Simulation summary

SrC<sub>2</sub>N<sub>2</sub>Se<sub>2</sub> (C2/c, monoclinic) was studied in GGA-PBEsol, where its enthalpy of formation equals -0.30 eV per atom.
CeTe (Fm-3m) was studied in GGA-PBEsol, where its electronic DOS in a window of about ±0.2 eV centered on the Fermi energy equals 3.831 states/eV per atom, its Fermi velocity averaged over the Fermi surface equals 1.000 10⁵ m/s, its spin polarization near E<sub>F</sub> equals 73.97 % and its largest single-site spin moment (m<sub>max</sub>) equals 0.777 Bohr magnetons. When it is measured, the ordered moment is 0.2 μB (NaCl structure, for Ce).
Pb<sub>3</sub>TiO<sub>5</sub> (I4/mcm, tetragonal) was studied in GGA-PBEsol, where its lattice parameter a equals 6.911 Å, its c equals 11.53 Å, its ρ equals 9.041 g/cc and its average nearest-neighbor distance equals 2.127 Å.
Within PET-OMAD-S (machine-learned potential), Mg<sub>6</sub>WSO<sub>12</sub> (R-3, rhombohedral) is found to have a softest optical mode frequency at q = 0 (negative if unstable) of 147.2 cm^-1.
zinc-blende ZnS (F-43m) (+0.5% biaxial strain in the (111) plane) was studied in CHGNet 0.3.0 (machine-learned potential), where its E<sub>strain</sub> equals 0.229 meV/atom and its ⟨σ<sub>∥</sub>⟩ (tension positive) equals 0.416 GPa.
AgAl (P-6m2, hexagonal) was studied in GGA-PBEsol (remark: without LO-TO splitting), where its top zone-centre optical mode equals 264 cm^-1.
YbTiWO<sub>6</sub> (P4mm, tetragonal) was studied in GGA-PBEsol, where its ρ equals 7.411 g/cc, its average nearest-neighbor distance equals 1.941 Å, its lattice parameter a equals 3.804 Å and its ⟨d⟩ from the Ti site to its 5 NNs equals 1.922 Å.
rhombohedral InSe (at 1.5 gigapascals) was studied in PET-OMAD-S+D3(BJ) (machine-learned potential) (remark: without LO-TO splitting), where its top zone-centre optical mode equals 235 cm^-1. When InSe (gamma (layered), R3m) at ambient pressure is measured, the highest zone-centre phonon is 227 cm⁻¹ (Raman).
ordered In<sub>0.6</sub>Ga<sub>0.4</sub>P (R3m, rhombohedral) (+0.75% strain applied along the [11-20] axis) was studied in GGA-PBEsol, where its lattice parameter a equals 4.030 Å, its c equals 49.51 Å, its ρ equals 4.546 g/cc, its average nearest-neighbor distance equals 2.439 Å, its smallest first-neighbour distance of phosphorus equals 2.351 Å and its longest P–neighbour distance in the first coordination sphere equals 2.546 Å.
Within GGA-PBE, InGaO<sub>3</sub> (R32, rhombohedral) ((0001) in-plane biaxial strain of -2.25%) is found to have a strain component in the direction normal to (0001) of 2.046 %.
NiRhCo<sub>2</sub> (R-3m, rhombohedral) was studied in RPBE, where its electronic DOS in a window of about ±0.2 eV centered on the Fermi energy equals 1.246 states/eV per atom, its Fermi velocity averaged over the Fermi surface equals 3.039 10⁵ m/s, its spin polarization near E<sub>F</sub> equals -59.61 % and its largest single-site spin moment (m<sub>max</sub>) equals 1.802 Bohr magnetons.
KNaSe (P4/nmm, tetragonal) (constrained to the NaAgSe lattice) was studied in GGA-PBEsol, where its Debye temperature from elastic constants equals 143.2 K.
Within GGA-PBEsol, Hf3Ge2 (P4/mbm) is found to have an electronic DOS in a window of about ±0.2 eV centered on the Fermi energy of 0.684 states/eV per atom.
In<sub>4</sub>AlP<sub>4</sub>Sb (Cm, monoclinic) was studied in PBE0, where its computed direct band gap equals 1.410 eV.
Within GGA-PBEsol, MgCdZn2S4 (P3m1) (+2% biaxial strain in the (0001) plane) is found to have a V/N of 21.9 Å³ per atom.
GeC (I-4m2, tetragonal) was studied in r²SCAN (remark: doubtful), where its electronic DOS in a window of about ±0.2 eV centered on the Fermi energy equals 0.085 states/eV per atom.
Within GGA-PBE, a 2D form of PbBr<sub>2</sub> is found to have an ionization potential (IP) of 7.00 eV.
Within LAK, HfGeSi2O8 (I-4m2) (remark: doubtful: it includes the strain energy of another functional's geometry) is found to have an enthalpy of formation of -2.77 eV per atom.
A sheet of HgGaSSe (+2% biaxial strain in its plane) was studied in GGA-PBE, where its electronic DOS in a window of about ±0.2 eV centered on the Fermi energy equals 0.520 states/eV per atom, its E<sub>strain</sub> equals 4.973 meV/atom and its mean in-plane stress (σ<sub>xx</sub> + σ<sub>yy</sub>)/2 (negative in compression) equals 1.456 N/m.
CoNiSi<sub>4</sub> (R-3m, rhombohedral) (+1.5% strain applied along the [0001] axis) was studied in PW91, where its electronic DOS in a window of about ±0.2 eV centered on the Fermi energy equals 0.209 states/eV per atom, its E<sub>strain</sub> equals 2.093 meV/atom and its uniaxial stress (+ tensile, − compressive) equals 3.227 GPa.
ordered MoS<sub>0.25</sub>Te<sub>1.75</sub> (P3m1, trigonal) ((0001) in-plane biaxial strain of -2.4%) was studied in GGA-PBE (remark: doubtful: the gap is so narrow that the bands may be crossed or inverted), where its computed direct band gap equals 0.102 eV.
Within r²SCAN, Pb<sub>2</sub>HfSnO<sub>6</sub> (Pmm2, orthorhombic) is found to have a V/N of 14.0 Å³ per atom.
TaGe (F-43m, cubic) was studied in r²SCAN, where its electronic DOS in a window of about ±0.2 eV centered on the Fermi energy equals 0.684 states/eV per atom, its Fermi velocity averaged over the Fermi surface equals 4.371 10⁵ m/s, its single-crystal elastic constant C11 equals 111.1 GPa, its single-crystal elastic constant C12 equals 89.88 GPa and its single-crystal elastic constant C44 equals -6.91 GPa.
Within GGA-PBE, ZrTiO4 (P2/c) (+2% biaxial strain in the (010) plane) is found to have an average electron effective mass of 0.77 mₑ.
Within PET-OMat-S (machine-learned potential), SiO<sub>2</sub> (P6<sub>2</sub>22, hexagonal) ((11-20) in-plane biaxial strain of +3%) is found to have a V/N of 14.4 Å³ per atom. Experiment gives unstrained SiO2 (P6222) a volume of 13.23 Å³/atom (diffraction).
Sn8S3Se3Te2 (Pm) (+1.5% uniaxial strain along [100]) was studied in rev-vdW-DF2, where its E<sub>strain</sub> equals 0.385 meV/atom and its uniaxial stress (+ tensile, − compressive) equals 0.316 GPa.
Hf4WC5 (R-3m) was studied in MACE-MPA-0 (machine-learned potential), where its bulk modulus B<sub>0</sub> equals 312 GPa.
In<sub>2</sub>GaP<sub>2</sub>As (P3m1, trigonal) was studied in HSE06@PBE, where its computed direct band gap equals 0.822 eV.
MnFe<sub>2</sub>Co (P3m1, trigonal) was studied in GGA-PBEsol, where its electronic DOS in a window of about ±0.2 eV centered on the Fermi energy equals 1.332 states/eV per atom and its Fermi velocity averaged over the Fermi surface equals 2.779 10⁵ m/s.
Ga4As3Sb (Amm2) was studied in PET-OMat-S (machine-learned potential), where its enthalpy of formation equals -0.26 eV per atom.
Ni<sub>4</sub>AuCuSn<sub>2</sub> (R-3m, rhombohedral) ((0001) in-plane biaxial strain of +3%) was studied in PET-OMat-S (machine-learned potential), where its E<sub>strain</sub> equals 19.61 meV/atom and its ⟨σ<sub>∥</sub>⟩ (tension positive) equals 7.162 GPa.
trigonal Te (P3<sub>1</sub>21, trigonal) (-1.5% strain applied along the [11-20] axis) was studied in GGA-PBEsol (remark: without LO-TO splitting), where its top zone-centre optical mode equals 125 cm^-1. Experiment gives unstrained Te (crystalline tellurium, P3121) a highest zone-centre phonon of 142 cm⁻¹ (Raman scattering).